Computed values

When Th2C (R-3m, #166) is calculated with r2SCAN+D4, the mean surface energy of the equilibrium shape is 1.15 J/m², the share of the equilibrium shape on its main form of face is 35 %, the flatness of the equilibrium shape is 1.43, the elongation of the equilibrium shape is 1, the sphericity of the equilibrium shape is 0.91 and the formation energy of a 5 nm particle is -0.033 eV per atom. When Hf3Zr3Os4Tl3 (I4mm, #107) is calculated with DFT-r2SCAN, the volume is 19.9 Å³/atom. When a (010)-oriented Zn8FeGa3O9N3 surface (P1, #1) is calculated with RPBE, the adsorption energy of H by RPBE is -0.34 eV, the adsorption energy of OH by RPBE is -0.04 eV and the adsorption energy of H less that of OH by RPBE is -0.30 eV. When Hf4N5 (C2/m, #12) is calculated with DFT-r2SCAN, the volume is 12.7 Å³/atom. We ran RPBE on Cu4Si (P213, #198) (remark: +3.24 eV on another face) and found that its adsorption energy of C by RPBE is 3.49 eV. When spinel Y2CdSe4 is calculated with r2SCAN+rVV10, the volume is 28.5 Å³/atom. We ran DFT-r2SCAN on CaZn3Al2 (P63/mmc, #194) and found that its computed band gap is 0.00 eV. When monoclinic germanium arsenide is calculated with QSGW, the computed band gap is 1.36 eV. As measured, GeAs (C2/m) has a band gap of 0.8 eV (monoclinic layered, single crystal, 77 K, scanning tunnelling spectroscopy). We ran DFT-r2SCAN on Cs8Co3FeW3ReN14 (P1, #1) and found that its energy of formation is -0.41 eV/atom. We ran DFT-r2SCAN on a (001)-oriented lithium nitridotungstate surface (P42/nmc, #137) and found that its surface energy is 1.09 J/m2. When Na7O3(OH) (R3m, #160) is calculated with DFT-r2SCAN, the shear modulus is 23 GPa and the Young's modulus is 58 GPa. We ran DFT-r2SCAN on BaMg2Pd (Cmcm, #63) and found that its bulk modulus is 33 GPa. We ran DFT-r2SCAN on a (11-23)-oriented Nb3WOs surface (R-3m, #166) and found that its work function is 4.11 eV. When a (010)-oriented MnFe4Ga surface (P-1, #2) is calculated with DFT-r2SCAN, the surface energy is 1.98 J/m2. When ZnCoS2 (I-42d, #122) is calculated with r2SCAN+rVV10, the energy of formation is -0.72 eV/atom. When the (110) surface of Cu3TaTe4 (Fmm2) is calculated with r2SCAN+rVV10, the surface energy is 0.66 J/m2.